Simulation summary

Hf2Ta2C3 (space group P-1)
functional: HSE12s
electronic density of states near the Fermi level (within about 0.4 eV): 0.233 states/eV per atom

Sr4ZnCdGe4O2S12 (space group P-4, #81)
functional: SevenNet-0 (machine-learned potential)
E_f: -1.3 eV/atom

ZrTaC2 (space group P3m1, #156), neutral Zr antisite on the Ta site (site 1 of 3), pure-element reservoirs, 36-atom supercell
functional: GGA-PBEsol
formation energy E_f: -0.5 eV

Ba2Zn4Ga3Ge (space group C222, #21), Cd dopant on a Ga site (5-fold site), 1 out of 9
functional: r²SCAN
remark: doubtful
substitution energy: 0.4 eV

Ti3Pd2Al2 (space group R-3m, #166)
functional: HSE
electronic density of states near the Fermi level (within about 0.4 eV): 0.296 states/eV per atom
degree of spin polarisation around EF: 25.13 %
largest local magnetic moment (spin contribution): 1.333 μB

Y3Sc2GaSe6 (space group Cm)
functional: GGA-PBEsol
average volume per atom: 22 Å3/atom

FePt (iron platinum) (space group C2/m, #12)
functional: CHGNet 0.3.0 (machine-learned potential)
average volume per atom: 14 Å3/atom
measured: FePt (P4/mmm): volume 13.70 Å³/atom (diffraction)

MnAl (space group Pm-3m), Ge substituting for Mn, 1 in 16
functional: GGA-PBEsol
lattice constant a: 2.926 Å
average of the 8 shortest interatomic distances from the doping site: 2.629 Å
volume change per atom: 1.333 %

ordered CsI1.5Br0.5 (space group Cm, #8)
functional: GGA-PBEsol
compression modulus: 8 GPa

TiVAl2 (space group I4/mmm, #139), (100)-oriented surface, 7.7 Å thick layer
functional: r2SCAN+D3(BJ)-ATM
electronic density of states near the Fermi level (within about 0.2 eV): 0.662 states/eV per atom

Sc3Pt2Sn3 (space group P-62m, #189), (10-10)-oriented surface, 19.3 Å thick layer
functional: r2SCAN+SOC
electronic density of states near the Fermi level (within about 0.2 eV): 0.454 states/eV per atom

HfPtZn (space group Cmcm, #63), (100)-oriented surface, 4.3 Å thick layer
functional: GGA-PBEsol
electron work function: 4.6 eV

MgPbSnSe3 (space group P3m1, #156)
functional: HSE
calculated width of the largest electronic gap close to EF: 0.557 eV
calculated ε(lowest unoccupied) − ε(highest occupied): 0.557 eV

AlIn8As9 (space group Cm, #8), two dopants in close proximity
functional: HISS
calculated width of the largest electronic gap close to EF: 0.970 eV
calculated ε(lowest unoccupied) − ε(highest occupied): 0.970 eV

SnSi3 (space group Pm), Pb substituting for Sn (site 3 of 3), 1 in 6
functional: PET-MAD-S 1.6 (machine-learned potential)
substitution energy: 0.6 eV

Sc6As5Te (space group C2/m, #12), Y dopant on a Sc site (site 2 of 2), 1 out of 18
functional: r²SCAN
substitution energy: -0.3 eV

Li2O (lithium oxide) (space group P4_2/mnm, #136), (001)-oriented surface, 18.4 Å thick layer
functional: r²SCAN
ionization potential: 5.1 eV

Hf2Ru6C (space group Fm-3m, #225), (111)-oriented surface, 9.1 Å thick layer
functional: GGA-PBEsol
electron work function: 4.9 eV

BaSr2TaN3 (space group Amm2, #38)
functional: PET-MAD-S 1.6+D3(BJ) (machine-learned potential)
VRH shear modulus G: 33.77 GPa
VRH Young's modulus: 87.59 GPa
maximum zone-centre vibrational frequency of the computational cell: 759.2 cm^-1
alloy formation enthalpy from the Cmcm parent compounds Sr3TaN3 and Ba3TaN3: 26.55 meV atom⁻¹
Poisson's ratio (Voigt–Reuss–Hill average): 0.297
isotropic aggregate VP: 4.356 km s⁻¹

In3Ga2P4Sb (space group P1, #1), neutral Ga antisite on the Sb site, pure-element reservoirs, 40-atom supercell
functional: r2SCAN+rVV10
formation energy E_f: 1.6 eV

AgC4N3 (silver tricyanomethanide) (space group Ima2, #46), B dopant on a N site (site 2 of 2), B doping level: 16.7%
functional: GW (G₀W₀@r2SCAN)
calculated ε(lowest unoccupied) − ε(highest occupied): 2.853 eV

V3WCr (space group C2/m, #12), (001)-oriented surface, 11.7 Å thick layer
functional: GGA-PBEsol
electron work function: 3.9 eV

NiAgAl2 (space group P4/mmm, #123), (110)-oriented surface, 8.2 Å thick layer
functional: TM
electron work function: 4.7 eV

B2 RhGa (space group Pm-3m), (110) surface, 8.5 Å film
functional: GGA-PBEsol
electron work function: 5.0 eV